PBEsol predicts that SnTiBa2O6 [Amm2, No. 38] (+0.8% uniaxial strain along [100]) has a volume of 13 Å³ per atom.
PBE0 gives ilmenite-type MnSnO3 [R-3] (at 6 GPa) a total magnetic moment per atom of 0.0 Bohr magnetons per atom.
PET-OMAD-S (machine-learned potential) predicts that LiMg [Pm-3m, No. 221] (on the lattice of MgAg) has a polycrystalline longitudinal sound velocity of 6.675 km s⁻¹, a transverse elastic wave velocity in the polycrystal of 3.767 km s⁻¹ and a Debye temperature derived from elastic moduli of 479.1 K.
SevenNet-0 (machine-learned potential) gives InGa3AlSb5 [Imm2] a VRH shear modulus G of 14.90 GPa, a VRH Young's modulus of 39.89 GPa, a VRH Poisson's ratio of 0.339, a Vickers hardness H_V from an empirical formula of 2.250 GPa, a polycrystalline longitudinal sound velocity of 3.469 km s⁻¹ and a transverse elastic wave velocity in the polycrystal of 1.712 km s⁻¹.
BLYP predicts that B1 FeO (started as rocksalt) has a total magnetic moment per atom of 2.0 Bohr magnetons per atom.
r2SCAN gives Al2Ga2As3Sb [Pm, No. 6] a density ρ of 4.614 g/cc, a mean nearest-neighbour (NN) spacing of 2.481 Å, a unit-cell edge length a of 5.781 Å, a unit cell dimension b of 4.098 Å, a c of 8.203 Å and a lattice parameter β (conventional cell) of 90.09 degrees.
Measurements on unstrained CrNaSe2 (R-3m) find a volume of 20.34 Å³/atom (4 K, diffraction). PBEsol predicts that CrNaSe2 [R-3m, No. 166] (-1.5% uniaxial strain along [1-100]) has a volume of 20 Å³ per atom.
PET-OMat-S (machine-learned potential) predicts that CdCo2SnO6 [R3] has an elastic stiffness constant C44 of 76.09 GPa.
r2SCAN gives HfZrS2Se2 [P1] (P1 order with 67% unlike pairs) a density ρ of 4.228 g/cc and a mean nearest-neighbour (NN) spacing of 2.431 Å.
r2SCAN+D3(BJ) gives AlBN2 [Pmm2] an electron effective mass m* of 0.47 mₑ.
PBEsol predicts that ZnCdGeO4 [Imma, No. 74] (+0.5% biaxial strain in the (010) plane) has a volume of 12 Å³ per atom.
PBE predicts that OsPtLi2O6 [R-3, No. 148] (-3% biaxial strain in the (0001) plane, other dimensions held) (remark: doubtful) has an E_strained − E_unstrained of 21.63 meV per atom.
HSE06 gives ordered In0.75Ga0.25N [Cm, No. 8] (Cm order with 46% unlike pairs) a calculated band gap of 1.1 eV.
rev-vdW-DF2 gives YAl3 [Fm-3m] a lowest optical phonon frequency at Γ (imaginary shown as negative) of 143.0 1/cm.
MACE-MPA-0 (machine-learned potential) predicts that AlTi4ScN2 [P-6m2, No. 187] has a lowest optical phonon frequency at Γ (imaginary shown as negative) of 59.84 1/cm.
PET-OMat-S (machine-learned potential) predicts that Ge5HfN8 [I-4, No. 82] (remark: without LO-TO splitting) has a highest-frequency Γ mode without LO–TO splitting of 839 1/cm.